When BiSBr (P3m1, #156) is calculated with r2SCAN+rVV10 with independent particles and r2SCAN+rVV10's gap, the electronic contribution to the relative permittivity at the independent-particle level is 8.17 and the spread in the absorption edge across light polarizations is 0.03 eV. When SbSiTe3 (R-3) is calculated with r2SCAN+D4 with independent particles and r2SCAN+D4's gap, the electronic contribution to the relative permittivity at the independent-particle level is 17.02 and the spread in the absorption edge across light polarizations is 0.17 eV. We ran r2SCAN with independent particles and G0W0's gap on Sn2TeSe (Pmn21, #31) and found that its electronic contribution to the relative permittivity at the independent-particle level is 16.47, its spread in the absorption edge across light polarizations is 0.24 eV and its theoretical maximum solar cell efficiency for a film 500 nm thick is 18.8 %. We ran an independent-particle absorption spectrum (r2SCAN+rVV10, shifted to HSE06's gap) on RbScSe4 (P4/nbm) and found that its electronic contribution to the relative permittivity at the independent-particle level is 7.64, its independent-particle birefringence Δn in the long-wavelength limit is 0.684, its static refractive index in the independent-particle approximation is 2.76, its spread in the absorption edge across light polarizations is 0.15 eV and its calculated offset of the absorption edge above E_g is 1.38 eV. When Cu3TaTe2Se2 (Cmm2, #35) (gap: HSE06, wavelength: 589, thickness: 500) is calculated with r2SCAN with independent particles and HSE06's gap, the electronic contribution to the relative permittivity at the independent-particle level is 7.85. When BeSn4O2(BO3)2 (P-4, #81) is calculated with r2SCAN with independent particles and HSE06's gap, the electronic contribution to the relative permittivity at the independent-particle level is 4.66, the spread in the absorption edge across light polarizations is 0.65 eV, the theoretical maximum solar cell efficiency for a film 500 nm thick is 19.2 % and the absorption coefficient at 589 nm is 0.00 per μm. We ran r2SCAN+rVV10 with independent particles and HSE06's gap on K2HgSnTe4 (I-42m, #121) and found that its electronic contribution to the relative permittivity at the independent-particle level is 8.32, its spread in the absorption edge across light polarizations is 0.44 eV, its theoretical maximum solar cell efficiency for a film 500 nm thick is 20.2 % and its absorption coefficient at 589 nm is 10.69 per μm. We ran r2SCAN+rVV10 with independent particles and HSE06's gap on GaSn2Br5 (P-1, #2) and found that its electronic contribution to the relative permittivity at the independent-particle level is 5.78, its Abbe coefficient is 10.5, its spread in the absorption edge across light polarizations is 0.18 eV, its theoretical maximum solar cell efficiency for a film 500 nm thick is 2.4 % and its absorption coefficient at 589 nm is 0.00 per μm. We ran r2SCAN+rVV10 with independent particles and HSE06's gap on Y3HgInCl12 (C2/m) and found that its electronic contribution to the relative permittivity at the independent-particle level is 4.19, its theoretical maximum solar cell efficiency for a film 500 nm thick is 9.5 % and its absorption coefficient at 589 nm is 0.13 per μm. We ran r2SCAN+rVV10 with independent particles and HSE06's gap on GaO (P63/mmc, #194) and found that its electronic contribution to the relative permittivity at the independent-particle level is 4.79, its spread in the absorption edge across light polarizations is 1.55 eV, its theoretical maximum solar cell efficiency for a film 500 nm thick is 12.7 % and its absorption coefficient at 589 nm is 0.00 per μm. When Na4BaAsP (R3m, #160) is calculated with r2SCAN+rVV10 with independent particles and HSE06's gap, the electronic contribution to the relative permittivity at the independent-particle level is 7.40, the spread in the absorption edge across light polarizations is 0.03 eV and the absorption coefficient at 589 nm is 6.37 per μm. When RbCuZnI6 (P2, #3) is calculated with r2SCAN+rVV10 with independent particles and HSE06's gap, the electronic contribution to the relative permittivity at the independent-particle level is 6.51 and the theoretical maximum solar cell efficiency for a film 500 nm thick is 27.6 %. When MoS2 (P-6m2, #187) is calculated with r2SCAN+D4 with independent particles and r2SCAN+D4's gap, the electronic contribution to the relative permittivity at the independent-particle level is 11.45 and the spread in the absorption edge across light polarizations is 0.81 eV. Experiment gives MoS2 (P63/mmc) an electronic permittivity of 15.2 (single crystal, in the basal plane, oscillator fit to polarized infrared reflectance). We ran r2SCAN+rVV10 with independent particles and HSE06's gap on Nb3TeCl7 (P-3m1) and found that its electronic contribution to the relative permittivity at the independent-particle level is 6.65, its spread in the absorption edge across light polarizations is 0.09 eV, its theoretical maximum solar cell efficiency for a film 500 nm thick is 23.6 % and its absorption coefficient at 589 nm is 0.24 per μm. We ran an independent-particle absorption spectrum (r2SCAN, shifted to HSE06's gap) on LuGaSeS (R3m, #160) and found that its electronic contribution to the relative permittivity at the independent-particle level is 7.72, its independent-particle birefringence Δn in the long-wavelength limit is 0.074, its static refractive index in the independent-particle approximation is 2.78, its spread in the absorption edge across light polarizations is 0.23 eV and its calculated offset of the absorption edge above E_g is 1.37 eV. We ran r2SCAN+rVV10 with independent particles and HSE06's gap on Cs2Te3 (Immm, #71) and found that its electronic contribution to the relative permittivity at the independent-particle level is 8.94, its spread in the absorption edge across light polarizations is 0.89 eV and its theoretical maximum solar cell efficiency for a film 500 nm thick is 12.7 %. When Na2ZnSe2 (Ibam) is calculated with an independent-particle absorption spectrum (r2SCAN+rVV10, shifted to HSE06's gap), the electronic contribution to the relative permittivity at the independent-particle level is 4.80, the Abbe coefficient is 12.2, the spread in the absorption edge across light polarizations is 0.09 eV and the calculated offset of the absorption edge above E_g is 0.04 eV. When NbSeBr3 (P63/m) is calculated with an independent-particle absorption spectrum (r2SCAN+D4, shifted to HSE06's gap), the electronic contribution to the relative permittivity at the independent-particle level is 7.00, the spread in the absorption edge across light polarizations is 0.16 eV and the calculated offset of the absorption edge above E_g is 0.05 eV. When AgSnF5 (I-4) is calculated with an independent-particle absorption spectrum (r2SCAN+rVV10, shifted to HSE06's gap), the electronic contribution to the relative permittivity at the independent-particle level is 2.30, the Abbe coefficient is 47.7, the spread in the absorption edge across light polarizations is 0.14 eV and the calculated offset of the absorption edge above E_g is 0.35 eV. We ran r2SCAN with independent particles and HSE06's gap on Na3CdTcO6 (C2, #5) and found that its electronic contribution to the relative permittivity at the independent-particle level is 5.29, its spread in the absorption edge across light polarizations is 0.28 eV, its theoretical maximum solar cell efficiency for a film 500 nm thick is 18.8 % and its absorption coefficient at 589 nm is 0.00 per μm. When AlNbN2 (P63/mmc, #194) is calculated with r2SCAN+rVV10 with independent particles and HSE06's gap, the electronic contribution to the relative permittivity at the independent-particle level is 10.63, the spread in the absorption edge across light polarizations is 0.64 eV, the theoretical maximum solar cell efficiency for a film 500 nm thick is 15.5 % and the absorption coefficient at 589 nm is 3.89 per μm. When GaAlP2 (R3m, #160) is calculated with an independent-particle absorption spectrum (r2SCAN, shifted to HSE06's gap), the electronic contribution to the relative permittivity at the independent-particle level is 7.98, the independent-particle birefringence Δn in the long-wavelength limit is 0.001, the static refractive index in the independent-particle approximation is 2.82, the spread in the absorption edge across light polarizations is 0.23 eV and the calculated offset of the absorption edge above E_g is 0.57 eV. We ran r2SCAN+rVV10 with independent particles and r2SCAN+rVV10's gap on monoclinic InSe and found that its electronic contribution to the relative permittivity at the independent-particle level is 10.30 and its spread in the absorption edge across light polarizations is 0.32 eV. Experiment gives InSe (layered, R3m) an electronic permittivity of 7 (along c, reflectivity). We ran an independent-particle absorption spectrum (r2SCAN, shifted to HSE06's gap) on MoTeSe (P-6m2) and found that its electronic contribution to the relative permittivity at the independent-particle level is 15.35, its spread in the absorption edge across light polarizations is 0.13 eV, its absorption coefficient at 1310 nm is 0.13 per μm, its optical birefringence at 1310 nm is 0.878, its n at 1310 nm is 4.14 and its calculated offset of the absorption edge above E_g is 0.54 eV.